Formula & Space group & System & experiment & Theory & Result \\
\hline
orthorhombic SrPbO$_{3}$ & - & - & volume = 14.54 Å³/atom (diffraction) & PBE+D3 & mean atomic volume 15.0 Å³/atom \\
GdFeO3 perovskite & - & - & bulk modulus = 182 GPa (GdFeO3-type perovskite, isothermal, from high-pressure compression) & r2SCAN+D3 & bulk modulus K 194 GPa \\
strontiofluorite (SrF$_{2}$) & - & - & formation enthalpy = -1215 kJ/mol (298 K) & LAK & E$_{f}$ -4.33 eV atom⁻¹ \\
dolerophanite (Cu$_{2}$O(SO$_{4}$)) & - & - & formation enthalpy = -223.8 kcal/mol (single crystal, 298 K) & r2SCAN+rVV10 & E$_{f}$ -1.12 eV atom⁻¹ \\
C15 ScAl2 & Fd-3m & - & - & r²SCAN & mean atomic volume 18.0 Å³/atom \\
double perovskite Sr$_{2}$AlNbO$_{6}$ & - & - & a = 7.786 Å (experimental cell edge) & r2SCANh & a-axis lattice constant 7.768 Å \\
tetragonal KN$_{3}$ & I4/mcm & - & static permittivity = 6.9 & r2SCANh & static dielectric constant 5.2 \\
GdCd$_{4}$O(BO$_{3}$)$_{3}$ & Cm & - & - & PBE0 & calculated band-gap energy 4.43 eV \\
Mg$_{3}$Sb$_{2}$ & P-3m1 & at the r2SCAN+rVV10 geometry & band gap = 0.82 eV (hexagonal) & G0W0@r2SCAN & calculated band-gap energy 0.96 eV \\
tetragonal TlSe & I4/mcm & at the r2SCAN+rVV10 geometry & band gap = 0.73 eV (tetragonal, single crystal, indirect, optical absorption) & r2SCANh & calculated band-gap energy 0.58 eV \\
CsCuZrS$_{3}$ & Cmcm & with r2SCAN cell and atomic positions & band gap = 1.42 eV (diffuse reflectance) & HISS & calculated minimum direct band gap 1.89 eV \\
L21 Ni$_{2}$TiIn & - & - & - & MACE-MPA-0 (a learned potential that was trained on PBE), at its own relaxed structure and not DFT's & mean atomic volume 14.4 Å³/atom \\
LiGaO$_{2}$ & Pna2$_{1}$ & - & - & r²SCAN & E$_{f}$ -2.21 eV atom⁻¹ \\
EuTiO$_{3}$ & Pm-3m & with r2SCAN cell and atomic positions & - & HSE & calculated band-gap energy 0.62 eV \\
inverse spinel Fe$_{3}$O$_{4}$ & - & - & volume = 10.53 Å³/atom (8 K, diffraction) & BEEF-vdW & mean atomic volume 10.8 Å³/atom \\
catangasite (Ca$_{3}$Ga$_{3}$TaSi$_{2}$O$_{14}$) & - & - & - & BLYP & calculated band-gap energy 3.83 eV \\